Calculated properties

With Boltzmann equation in the hybrid HSE06, we obtain for Sr2Fe3O8 (strontium iron oxide) in P-1, #2 a fractional contribution of the wave-like channel to κ_ph at room temperature (BTE, HSE06 force constants) of 13.08 % and an avg. phonon linewidth/frequency (300 K, BTE, HSE06) of 3.53 %.

With Boltzmann equation in the hybrid HSE06, we obtain for ilmenite-type magnesium metagermanate a fractional contribution of the wave-like channel to κ_ph at room temperature (BTE, HSE06 force constants) of 2.34 %, a ratio of maximum to minimum directional lattice thermal conductivity at room temperature from the Boltzmann transport equation with HSE06 of 1.29, a smallest principal value of the HSE06 BTE lattice thermal conductivity tensor at room temperature of 13.70 W/(m·K), an avg. phonon linewidth/frequency (300 K, BTE, HSE06) of 1.21 % and a directionally averaged HSE06 κ_L at room temperature of 16.3 W/(m·K).

Calculations on monoclinic silver monoxide with Boltzmann equation in the hybrid HSE06 yield a fractional contribution of the wave-like channel to κ_ph at room temperature (BTE, HSE06 force constants) of 1.44 %, a ratio of maximum to minimum directional lattice thermal conductivity at room temperature from the Boltzmann transport equation with HSE06 of 1.86, a smallest principal value of the HSE06 BTE lattice thermal conductivity tensor at room temperature of 6.66 W/(m·K), an avg. phonon linewidth/frequency (300 K, BTE, HSE06) of 1.23 % and a directionally averaged HSE06 κ_L at room temperature of 9.4 W/(m·K).

Calculations on magnesium orthotellurate in R-3, #148 with Boltzmann equation in the hybrid HSE06 yield a fractional contribution of the wave-like channel to κ_ph at room temperature (BTE, HSE06 force constants) of 8.33 %, a ratio of maximum to minimum directional lattice thermal conductivity at room temperature from the Boltzmann transport equation with HSE06 of 1.01, a smallest principal value of the HSE06 BTE lattice thermal conductivity tensor at room temperature of 7.44 W/(m·K), an avg. phonon linewidth/frequency (300 K, BTE, HSE06) of 1.79 % and a directionally averaged HSE06 κ_L at room temperature of 7.46 W/(m·K).

Calculations on distrontium cuprate in Immm, #71 with Boltzmann equation in the hybrid HSE06 yield a fractional contribution of the wave-like channel to κ_ph at room temperature (BTE, HSE06 force constants) of 3.56 % and an avg. phonon linewidth/frequency (300 K, BTE, HSE06) of 2.31 %.

Calculations on Y2O2(O2) in C2/m, #12 with Boltzmann equation in the hybrid HSE06 yield a fractional contribution of the wave-like channel to κ_ph at room temperature (BTE, HSE06 force constants) of 1.16 %, a ratio of maximum to minimum directional lattice thermal conductivity at room temperature from the Boltzmann transport equation with HSE06 of 1.18, a smallest principal value of the HSE06 BTE lattice thermal conductivity tensor at room temperature of 15.14 W/(m·K), an avg. phonon linewidth/frequency (300 K, BTE, HSE06) of 1.23 %, an orientationally averaged κ_ph at room temperature from the BTE with HSE06 force constants of 16.94 W/(m·K) and a κ_l,avg (HSE06, T = 300 K, grain size 20 nm) of 6.41 W/(m·K).

With Boltzmann equation in the hybrid HSE06, we obtain for LuInO3 in P63cm a fractional contribution of the wave-like channel to κ_ph at room temperature (BTE, HSE06 force constants) of 6.00 %, a ratio of maximum to minimum directional lattice thermal conductivity at room temperature from the Boltzmann transport equation with HSE06 of 1.15, a κ_L along the lowest-κ_L direction (HSE06, 300 K) of 8.39 W/(m·K), an avg. phonon linewidth/frequency (300 K, BTE, HSE06) of 2.20 % and an orientationally averaged κ_ph at room temperature from the BTE with HSE06 force constants of 8.80 W/(m·K).

Calculations on RbCuMnS2 in I-4m2 with Boltzmann equation in the hybrid HSE06 yield a fractional contribution of the wave-like channel to κ_ph at room temperature (BTE, HSE06 force constants) of 6.78 % and an avg. phonon linewidth/frequency (300 K, BTE, HSE06) of 5.11 %.

Calculations on Rb2NaMnF6 (rubidium sodium manganese fluoride) in I4/mmm, #139 with Boltzmann equation in the hybrid HSE06 yield a fractional contribution of the wave-like channel to κ_ph at room temperature (BTE, HSE06 force constants) of 16.00 % and an avg. phonon linewidth/frequency (300 K, BTE, HSE06) of 6.70 %.

With Boltzmann equation in the hybrid HSE06, we obtain for PbSb2O6-type strontium metaantimonate in P-31m, #162 a fractional contribution of the wave-like channel to κ_ph at room temperature (BTE, HSE06 force constants) of 1.80 %, a ratio of maximum to minimum directional lattice thermal conductivity at room temperature from the Boltzmann transport equation with HSE06 of 2.70, a smallest principal value of the HSE06 BTE lattice thermal conductivity tensor at room temperature of 5.03 W/(m·K), an avg. phonon linewidth/frequency (300 K, BTE, HSE06) of 0.91 % and a directionally averaged HSE06 κ_L at room temperature of 10.75 W/(m·K).

Calculations on Hf3Ni3Sb4 (hafnium nickel antimonide) in I-43d, #220 with Boltzmann equation in the hybrid HSE06 yield a fractional contribution of the wave-like channel to κ_ph at room temperature (BTE, HSE06 force constants) of 6.30 %, a ratio of maximum to minimum directional lattice thermal conductivity at room temperature from the Boltzmann transport equation with HSE06 of 1.00, a smallest principal value of the HSE06 BTE lattice thermal conductivity tensor at room temperature of 3.30 W/(m·K), an average frequency-normalised phonon broadening at room temperature at the HSE06 level of 0.9 % and a directionally averaged HSE06 κ_L at room temperature of 3.3 W/(m·K). In experiments on it, the thermal conductivity is 2.7 W/(m K) (polycrystal, 295 K, measured total thermal conductivity).

Calculations on MgBe2P2 (magnesium beryllium phosphide) in P-3m1, #164 with Boltzmann equation in the hybrid HSE06 yield a fractional contribution of the wave-like channel to κ_ph at room temperature (BTE, HSE06 force constants) of 1.32 %, a ratio of maximum to minimum directional lattice thermal conductivity at room temperature from the Boltzmann transport equation with HSE06 of 1.42, a smallest principal value of the HSE06 BTE lattice thermal conductivity tensor at room temperature of 10.95 W/(m·K), an avg. phonon linewidth/frequency (300 K, BTE, HSE06) of 1.06 % and a directionally averaged HSE06 κ_L at room temperature of 14.0 W/(m·K).

With Boltzmann equation in the hybrid HSE06, we obtain for κ-aluminium oxide a fractional contribution of the wave-like channel to κ_ph at room temperature (BTE, HSE06 force constants) of 13.25 %, a ratio of maximum to minimum directional lattice thermal conductivity at room temperature from the Boltzmann transport equation with HSE06 of 1.34, a smallest principal value of the HSE06 BTE lattice thermal conductivity tensor at room temperature of 7.59 W/(m·K), an avg. phonon linewidth/frequency (300 K, BTE, HSE06) of 1.26 % and a directionally averaged HSE06 κ_L at room temperature of 8.5 W/(m·K). When Al2O3 (sapphire, R-3c) is measured, the thermal conductivity is 0.35 W/(cm K) (300 K).

With Boltzmann equation in the hybrid HSE06, we obtain for Hg2ZnTe3 (mercury zinc telluride) in Cc, #9 a fractional contribution of the wave-like channel to κ_ph at room temperature (BTE, HSE06 force constants) of 7.23 %, a ratio of maximum to minimum directional lattice thermal conductivity at room temperature from the Boltzmann transport equation with HSE06 of 1.33, a smallest principal value of the HSE06 BTE lattice thermal conductivity tensor at room temperature of 1.02 W/(m·K), an average frequency-normalised phonon broadening at room temperature at the HSE06 level of 4.8 % and an orientationally averaged κ_ph at room temperature from the BTE with HSE06 force constants of 1.18 W/(m·K).

With Boltzmann equation in the hybrid HSE06, we obtain for ZnAl10O16 (zinc aluminum oxide) in R3m, #160 a fractional contribution of the wave-like channel to κ_ph at room temperature (BTE, HSE06 force constants) of 6.57 %, a ratio of maximum to minimum directional lattice thermal conductivity at room temperature from the Boltzmann transport equation with HSE06 of 1.01, a smallest principal value of the HSE06 BTE lattice thermal conductivity tensor at room temperature of 21.49 W/(m·K), an avg. phonon linewidth/frequency (300 K, BTE, HSE06) of 0.81 % and a directionally averaged HSE06 κ_L at room temperature of 21.6 W/(m·K).

Calculations on MgVO3 (magnesium vanadium oxide) in Cmcm, #63 with Boltzmann equation in the hybrid HSE06 yield a fractional contribution of the wave-like channel to κ_ph at room temperature (BTE, HSE06 force constants) of 2.14 % and an avg. phonon linewidth/frequency (300 K, BTE, HSE06) of 1.51 %.